{"formula": "HfMoFe2Sb2", "sg": "R3m", "case": "+1.5% biaxial strain in the (0001) plane", "xc": "PET-OMAD-S (machine-learned potential)", "cell volume per atom [A^3/atom]": 17.5}
{"formula": "CuPt-ordered InGaSb2", "sg": "R3m", "case": "-0.75% biaxial strain in the (0001) plane", "xc": "DFT-PBE", "cell volume per atom [A^3/atom]": 32.9}
{"formula": "IrNi3Si2", "sg": "P-3m1", "xc": "DFT-PBE", "cell volume per atom [A^3/atom]": 11.7}
{"formula": "AuScZn2", "sg": "Fm-3m", "xc": "DFT-PBEsol", "cell volume per atom [A^3/atom]": 15.5}
{"formula": "cesium hexafluoroniobate", "sg": "R-3", "xc": "DFT-PBE", "cell volume per atom [A^3/atom]": 20.4, "lab value": "volume 18.22 Å³/atom (diffraction)"}
{"formula": "SbVP2Cl2", "sg": "P-6m2", "xc": "PBE+D3(BJ)", "cell volume per atom [A^3/atom]": 21.7}
{"formula": "HgB2CSi", "sg": "Pmn2_1", "xc": "DFT-PBEsol", "cell volume per atom [A^3/atom]": 13.5}
{"formula": "CaSnO2S", "sg": "P4/mmm", "xc": "MACE-MPA-0 (machine-learned potential)", "cell volume per atom [A^3/atom]": 17.1}
{"formula": "SrZn2N2", "sg": "P2/m", "case": "-0.8% uniaxial strain along [100]", "xc": "DFT (r2SCAN)", "cell volume per atom [A^3/atom]": 14.8}
{"formula": "CdZnS2", "sg": "P-3m1", "xc": "rev-vdW-DF2", "cell volume per atom [A^3/atom]": 22.3}
{"formula": "SnSi3C2Ge2", "sg": "Cmm2", "xc": "PET-OMat-S (machine-learned potential)", "cell volume per atom [A^3/atom]": 16.7}
{"formula": "CoNiIn", "sg": "P3m1", "xc": "SevenNet-l3i5 (machine-learned potential)", "cell volume per atom [A^3/atom]": 14.1}
{"formula": "FeCo7", "sg": "Cmm2", "case": "-1% uniaxial strain along [010]", "xc": "MACE-MPA-0 (machine-learned potential)", "cell volume per atom [A^3/atom]": 11.0}
{"formula": "HfNb2N3", "sg": "I4/mmm", "xc": "DFT-PBEsol", "cell volume per atom [A^3/atom]": 10.8}
{"formula": "NbMo3C2N2", "sg": "Pm", "case": "-1.6% biaxial strain in the (010) plane", "xc": "DFT (LDA)", "cell volume per atom [A^3/atom]": 9.9}
{"formula": "ZrTi5N6", "sg": "C2/m", "xc": "SevenNet-l3i5 (machine-learned potential)", "cell volume per atom [A^3/atom]": 10.0}
{"formula": "Zr2Ti2Hf3Si5", "sg": "C2", "case": "at 4.5 GPa", "xc": "PET-MAD-S 1.6 (machine-learned potential)", "cell volume per atom [A^3/atom]": 17.0}
{"formula": "AlB3N4", "sg": "Pmm2", "case": "at 1 GPa", "xc": "PBE+D3(BJ)", "cell volume per atom [A^3/atom]": 10.0}
{"formula": "GeSi5N8", "sg": "R-3m", "case": "+1.5% biaxial strain in the (0001) plane", "xc": "DFT-PBEsol", "cell volume per atom [A^3/atom]": 8.8}
{"formula": "TaNbCo4", "sg": "F-43m", "case": "spins alternating (001) planes", "xc": "DFT-PBEsol", "cell volume per atom [A^3/atom]": 12.2}
{"formula": "Mo2S3Te", "sg": "P-6m2", "xc": "MACE-MPA-0+D3(BJ) (machine-learned potential)", "cell volume per atom [A^3/atom]": 19.0}
{"formula": "Mg2Pb", "sg": "Fm-3m", "case": "-1% uniaxial strain along [110]", "xc": "PET-OMat-S (machine-learned potential)", "cell volume per atom [A^3/atom]": 27.4, "lab value": "unstrained Mg2Pb (Fm-3m): volume 26.38 Å³/atom (293 K, diffraction)"}
{"formula": "AlB2N2P", "sg": "Amm2", "xc": "r²SCAN+rVV10", "cell volume per atom [A^3/atom]": 12.9}
{"formula": "Cr2MoO9", "sg": "P4/mmm", "xc": "DFT-PBE", "cell volume per atom [A^3/atom]": 12.6}
{"formula": "tetragonal PTO", "case": "-1.6% uniaxial strain along [110]", "xc": "DFT-PBEsol", "cell volume per atom [A^3/atom]": 12.8, "lab value": "unstrained PbTiO3 (P4mm): volume 12.66 Å³/atom (90 K, diffraction)"}
{"formula": "In4GaAlAs6", "sg": "Cm", "case": "at 3 GPa", "xc": "DFT (r2SCAN)", "cell volume per atom [A^3/atom]": 25.4}
{"formula": "MnZnTe2", "sg": "P-4m2", "xc": "DFT-PBEsol", "remark": "not the ground state", "cell volume per atom [A^3/atom]": 28.9}
{"formula": "K2NiF4-type barium orthoplumbate", "case": "at 20 GPa", "xc": "PET-OMat-S (machine-learned potential)", "cell volume per atom [A^3/atom]": 15.7, "lab value": "Ba2PbO4 (I4/mmm) at ambient pressure: volume 17.44 Å³/atom (diffraction)"}
{"formula": "BaB12Si", "sg": "P4/mmm", "xc": "DFT-PBEsol", "cell volume per atom [A^3/atom]": 10.5}
{"formula": "HfZr2TiSi4", "sg": "Pm", "xc": "PET-OMat-S (machine-learned potential)", "cell volume per atom [A^3/atom]": 16.9}
{"formula": "Fe3CoMn3", "sg": "Cm", "case": "-0.5% biaxial strain in the (100) plane", "xc": "DFT (r2SCAN)", "remark": "doubtful", "cell volume per atom [A^3/atom]": 10.1}
{"formula": "CdZn2Te3", "sg": "C222_1", "case": "+2.25% biaxial strain in the (100) plane", "xc": "DFT (r2SCAN)", "cell volume per atom [A^3/atom]": 31.2}